compound  symmetry  functional  result  observed
tetragonal UPt3Ge  #99  DFT-r2SCAN  magnetic moment 0.0 μB/atom  -
12 µm of 3C-BP, doped to 2e15 cm⁻³  -  PBE bands corrected to HSE06 with PBE electron-phonon scattering, in an energy-diffusion equation  field required for an electron-initiated impact ionization coefficient of 10⁴/cm 0.963 MV/cm  -
Na2Cd3Cl8  R-3m  r2SCAN+rVV10  magnetic moment 0.0 μB/atom  -
cubic Ba2Rh (1 1 0)  #225  r2SCAN+rVV10  work function φ 2.4 eV  -
rhombohedral PbSn(BO3)2  #148  DFT-HSE06  calculated electronic band gap 4.9 eV  -
tetragonal RhIr4CuIn2B2  #127  r2SCAN, with faces that a learned potential relaxed and DFT didn't  energy of formation of a 5 nm nanocrystal based on surface slabs optimised with an ML potential instead of DFT 0.009 eV atom⁻¹  -
H in a dilute Cu–Y alloy (2000 ppm Y) at 300 °C  -  PBE with harmonic solubility and trapping  log₁₀ of the apparent Sieverts' constant KS in mol/(m³·√Pa) -4.18  -
Heusler ScCu2In  #225  DFT-r2SCAN  ΔEf -0.4 eV atom⁻¹  -
monoclinic AgPo2Br  #14  r2SCAN+rVV10  volume per atom 32 Å3/atom  -
orthorhombic GdPt  #62  DFT-r2SCAN  magnetic moment 3.6 μB/atom  saturation moment per atom = 3.35 μB (polycrystal, 4.2 K, spontaneous magnetization)
tetragonal Tm5Pd2Tl  #123  DFT-r2SCAN  volume per atom 24 Å3/atom  -
cubic LiLa2Mg3  #212  DFT-r2SCAN  volume per atom 28 Å3/atom  -
Cs6LaSc(AsO4)4  P2/c  DFT-r2SCAN  magnetic moment 0.0 μB/atom  -
orthorhombic Ba2ZnSb2 (1 0 0)  #72  RPBE  activation barrier Ea for dissociating gaseous NH3 on the surface, calculated with the RPBE functional 1.16 eV; RPBE energy barrier for NH3 dissociation from the molecularly adsorbed state 1.58 eV; RPBE energy of the NH3 dissociation transition state relative to the gas-phase molecule and clean surface 1.16 eV; ΔE_ads of undissociated NH3 at the RPBE level -0.42 eV; E_ads(dissociated NH3, adjacent fragments, RPBE) 0.62 eV  -
Zr2Co2In  P4/mbm  DFT-r2SCAN  maximum local moment m_max 1.40 μB; magnetization 0.00 T; absolute DOS spin polarization at EF 0.0 %; E(lowest non-FM order) − E(FM) -32 meV per magnetic atom  -
trigonal ThCu2P2  #164  DFT (LDA)  magnetic moment 0.0 μB/atom  -